First-principles data

When Cu₃AsS₄ [No. 121] is calculated with r2SCAN, the length of lattice vector a is 5.260 Å and the cell length c is 10.47 Å. As measured, it has a = 5.29, c = 10.438 Å (single crystal, single-crystal X-ray diffraction). We ran r2SCAN on V₂Ba₂O₅ [No. 123] and found that its length of lattice vector a is 3.889 Å and its cell length c is 8.114 Å. When an As_W center (site 2 of 2) in monoclinic WO₃ [No. 14] (1/8 substitution) is calculated with r2SCAN, the length of lattice vector a is 7.415 Å, the lattice parameter b is 7.439 Å, the cell length c is 10.48 Å, the average distance from the impurity site to the 6 nearest atoms is 1.828 Å and the per-atom volume change ΔV/V0 is -4.380 %. We ran PBEsol on a Si_As center (site 2 of 3) in Cu₃MnSr₂As₄ [No. 115] (1/16 substitution) (remark: not the ground state) and found that its length of lattice vector a is 4.261 Å, its cell length c is 10.11 Å, its average distance from the impurity site to the 4 nearest atoms is 2.409 Å and its per-atom volume change ΔV/V0 is -0.549 %. When S substituting for N in InAl2NAs2 [Cm] (1 in 6) is calculated with r2SCAN, the length of lattice vector a is 12.79 Å, the lattice parameter b is 3.835 Å, the cell length c is 5.345 Å, the average distance from the impurity site to the 4 nearest atoms is 2.505 Å and the per-atom volume change ΔV/V0 is 3.576 %. We ran r2SCAN on WTi₂Cr₂C₅ [No. 166] and found that its length of lattice vector a is 3.025 Å and its cell length c is 36.52 Å. We ran r2SCAN on In₃Cu₈Mg [No. 156] and found that its length of lattice vector a is 5.042 Å and its cell length c is 7.856 Å. We ran r2SCAN on InAgTe₂ [No. 122] and found that its length of lattice vector a is 6.515 Å, its cell length c is 12.84 Å, its density is 5.826 g/cc, its mean nearest-neighbour (NN) spacing is 2.800 Å and its average bond length from Te to its 4 closest atoms is 2.807 Å. In experiments on it, a = 6.46 Å and the density is 6.08 g/cm³ (chalcopyrite). We ran r2SCAN on a Sr_Cs center in HfLi₂Cs₂Se₄ [No. 21] (1/8 substitution) and found that its length of lattice vector a is 6.308 Å, its lattice parameter b is 14.24 Å, its cell length c is 6.346 Å, its average distance from the impurity site to the 16 nearest atoms is 3.955 Å and its per-atom volume change ΔV/V0 is -1.505 %. We ran r2SCAN on SnCr₂Ag₂S₆ [No. 12] and found that its length of lattice vector a is 6.200 Å, its lattice parameter b is 10.80 Å, its cell length c is 7.646 Å, its density is 4.263 g/cc, its mean nearest-neighbour (NN) spacing is 2.383 Å and its conventional unit-cell parameter β is 106.4 degrees. We ran r2SCAN on Sc substituting for Ca in CaYPd4In2 [P-6m2] (1 in 4) and found that its length of lattice vector a is 4.571 Å, its cell length c is 8.895 Å, its average distance from the impurity site to the 8 nearest atoms is 2.960 Å and its per-atom volume change ΔV/V0 is -1.609 %. When a Hf_Y center in IrYSi [No. 62] (dopant: Hf, 6.25%) is calculated with r2SCAN, the length of lattice vector a is 6.825 Å, the lattice parameter b is 4.204 Å, the cell length c is 7.434 Å, the average distance from the impurity site to the 16 nearest atoms is 3.139 Å and the per-atom volume change ΔV/V0 is -0.747 %. We ran r2SCAN on Nb4ZnC2P [P-6m2] and found that its length of lattice vector a is 3.237 Å and its cell length c is 12.45 Å. When ordered NbAs₀.₅P₀.₅ [No. 1] is calculated with r2SCAN, the length of lattice vector a is 3.386 Å, the lattice parameter b is 6.287 Å and the cell length c is 6.810 Å. When ScY₃La₃Se₈ [No. 166] is calculated with r2SCAN, the length of lattice vector a is 8.244 Å and the cell length c is 20.75 Å. When a Si_As center (site 3 of 3) in Ni₃TiCa₂As₄ [No. 21] (1/12 substitution) is calculated with PBEsol, the length of lattice vector a is 5.774 Å, the lattice parameter b is 5.784 Å, the cell length c is 9.972 Å, the average distance from the impurity site to the 5 nearest atoms is 2.436 Å and the per-atom volume change ΔV/V0 is -0.230 %. We ran r2SCAN on AgRuCa₂O₆ [No. 146] and found that its length of lattice vector a is 5.606 Å and its cell length c is 13.82 Å. We ran r2SCAN on an I_S center (6-fold site) in HfBaS₃ [No. 65] (1/18 substitution) and found that its length of lattice vector a is 7.070 Å, its lattice parameter b is 14.83 Å, its cell length c is 4.951 Å, its average distance from the impurity site to the 2 nearest atoms is 3.057 Å and its per-atom volume change ΔV/V0 is 3.261 %. When Hf4ZrC2N3 [I4mm] is calculated with r2SCAN, the length of lattice vector a is 3.243 Å, the cell length c is 22.96 Å, the density is 11.98 g/cc, the mean nearest-neighbour (NN) spacing is 2.250 Å and the shortest interatomic distance is 2.216 Å. When a Pt_Ni center (site 1 of 2) in Ni₃Mg₂O₈ [No. 12] (1/6 substitution) is calculated with HSE06, the length of lattice vector a is 9.960 Å, the lattice parameter b is 5.568 Å, the cell length c is 4.865 Å, the average distance from the impurity site to the 6 nearest atoms is 1.989 Å and the per-atom volume change ΔV/V0 is 3.406 %. We ran r2SCAN on a Zn_Al center (site 3 of 3) in Al₃Cu₄ [No. 160] (dopant: Zn, 16.7%) and found that its length of lattice vector a is 2.706 Å, its cell length c is 43.23 Å, its average distance from the impurity site to the 12 nearest atoms is 2.637 Å and its per-atom volume change ΔV/V0 is -0.797 %. We ran r2SCAN on MgV2O2F6 [C2] and found that its length of lattice vector a is 13.35 Å, its lattice parameter b is 4.587 Å and its cell length c is 4.721 Å. We ran r2SCAN+D3(BJ) on CdCaI₄ [No. 12] and found that its length of lattice vector a is 15.89 Å, its lattice parameter b is 4.358 Å and its cell length c is 7.551 Å. We ran r2SCAN on a Zn_In center in In₄Pd₅Pt₄ [No. 2] (1/8 substitution) and found that its length of lattice vector a is 4.097 Å, its lattice parameter b is 7.452 Å, its cell length c is 7.461 Å, its average distance from the impurity site to the 12 nearest atoms is 2.822 Å and its per-atom volume change ΔV/V0 is -1.437 %.